Simulation summary

PBEsol gives GeSn5 in P3m1, no. 156 (uniaxially strained by -4.5% along [0001], zero transverse strain) a mean distance to the closest neighbouring atom of 2.697 Å, a smallest first-neighbour distance of germanium of 2.600 Å and a d_max from Ge to its first coordination shell of 2.699 Å.

PBE predicts that Pt3Se4Te2 in P-3m1, no. 164 has a computed band-gap energy of 0.00 eV.

PBEsol gives Na6SbBi in P-6m2, no. 187 a bulk modulus B_0 of 19 GPa.

rVV10+U predicts that ZnTlInO4 in R3m, no. 160 has a computed band-gap energy of 0.00 eV.

r2SCAN predicts that cristobalite-type boron phosphate in I-4, no. 82 (-0.5% uniaxial strain parallel to [100]) has a c-axis length of 6.675 Å, a mass density of 2.795 g/cm3, a mean distance to the closest neighbouring atom of 1.474 Å and a mean lateral strain ε_lat of 0.007 %. As measured, BPO4 (tetragonal, I-4) has a = 4.34, c = 6.65 Å (grown by chemical transport) and a density of 2.807 g/cm³ (X-ray density, hydrothermally grown).

PBEsol+SOC predicts that LiRh in P-6m2, no. 187 (-2% isotropic strain within the (0001) plane) (remark: doubtful) has an electronic density of states near the Fermi level (within about 0.2 eV) of 0.711 states/eV per atom.

MACE-MPA-0 (machine-learned potential) predicts that CuBiSCl2 in Cmcm, no. 63 (-1% uniaxial strain parallel to [010]) has a cell volume per atom of 22.7 Å³/atom. In the lab, unstrained CuBiSCl2 (Cmcm) shows a volume of 21.81 Å³/atom (diffraction).

PBEsol gives CdZnGe2O6 in R3, no. 146 (remark: without LO-TO splitting) a highest phonon wavenumber at q = 0 (without LO–TO splitting) of 673 cm⁻¹.

r2SCAN predicts that Ba2LaNbO6 in Fm-3m has a cell volume per atom of 16.5 Å³/atom. In experiments on Ba2LaNbO6 (C2/m), the volume is 15.61 Å³/atom (300 K, diffraction).

PBEsol predicts that ordered CdS0.5Se0.5 in Pm, no. 6 (remark: doubtful: it includes the strain energy of another functional's geometry) has an E_form of -0.58 eV/atom.

MACE-MPA-0 (machine-learned potential) gives Cd2YNbO6 in Cc, no. 9 a lowest Γ-point phonon frequency excluding acoustic modes (imaginary reported as negative) of 52.69 cm⁻¹.

HSE06 gives InGaAl2N4 in P3m1, no. 156 a computed band-gap energy of 2.33 eV.